Compound  Symmetry  Case  observed  Method  Remark  Result
trigonal In<sub>5</sub>GaP<sub>6</sub>  P3m1  +1.5% uniaxial strain along [0001]  -  HSE06@PBE  -  calculated band gap 1.18 eV
B2 HfPt  -  -  -  LDA  doubtful  mean Fermi velocity 6.436 10⁵ m/s
tetragonal silicon dioxide  I4<sub>1</sub>/amd  -  SiO2 (P3221): volume = 12.55 Å³/atom (diffraction)  vdW-DF  -  volume 9.1 Å³/atom
S  P3121  -  -  revPBE+D3  -  calculated smallest direct gap 2.037 eV